Computed values

crystal  space group  system  functional  remark  result  experimental value
KAuS  Cmcm  -  PBEsol+D3(BJ)  -  calculated min. direct gap 2.143 eV  -
Zn2AgI5  P1, triclinic  1.5 GPa  DFT (r2SCAN)  -  longest I–X distance (X = first-shell neighbor) 3.044 Å; relative change in volume ΔV/V0 -11.93 %  -
Y2SeH4  R-3m, rhombohedral  -  DFT (r2SCAN)  -  mass density 4.922 g/cm^3; avg. NN distance rNN 2.302 Å; unit cell dimension a 3.764 Å; c-axis lattice parameter 21.52 Å; mean Se-site bond distance (CN = 14) 2.998 Å  -
CdAg2GeSe3Te  Cm, monoclinic  -  vdW-DF2  -  ΔEf -0.27 eV atom⁻¹  -
NiAs-type ScTe  P63/mmc  -  DFT (r2SCAN)  -  average volume per atom 25.8 Å3/atom  -
Ga2Ag2SeTe3  C2, monoclinic  -  LAK  doubtful: it includes the strain energy of another functional's geometry  ΔEf -0.42 eV atom⁻¹  -
AlLaCu  P4/nmm  -  hybrid DFT (HSE06)  -  lowest ω_opt(Γ) (< 0 if imaginary) 93.14 cm-1  -
VIr2Zn  P4/mmm  at 4 GPa  AM05  -  average volume per atom 13.3 Å3/atom  -
WTi6O12  R-3, rhombohedral  -  MACE-MPA-0 (machine-learned potential)  -  lowest ω_opt(Γ) (< 0 if imaginary) 97.82 cm-1  -
GaHBr  Immm, orthorhombic  -  DFT-PBEsol  -  mass density 3.327 g/cm^3; avg. NN distance rNN 2.111 Å; unit cell dimension a 4.306 Å; cell parameter along the b axis 4.315 Å; mean Ga-site bond distance (CN = 9) 3.154 Å  -
Al6WMoTi4  C2/m, monoclinic  -  HSE12s+SOC  -  average volume per atom 15.6 Å3/atom  -
AlKSbH  R3m, rhombohedral  -  DFT (LDA)  -  average volume per atom 24.3 Å3/atom  -
ZnSe  -  -  DFT-PBEsol  without LO-TO splitting  highest optical phonon frequency at Γ 210 cm-1  highest zone-centre phonon 207 cm⁻¹ (zincblende, Raman scattering)
In2GaBP3Sb  Amm2  -  r2SCAN+SOC  doubtful  conduction-band effective mass 0.21 m0  -
Sc3Y  P63/mmc, hexagonal  -  r2SCAN+SOC  -  DOS within ~0.2 eV of EF 1.934 states/eV per atom  -
V3Ba2O9  P21, monoclinic  (001) biaxial strain, ε = +1%  HSE12  -  average volume per atom 15.2 Å3/atom  unstrained V3Ba2O9 (P21): volume 14.70 Å³/atom (diffraction)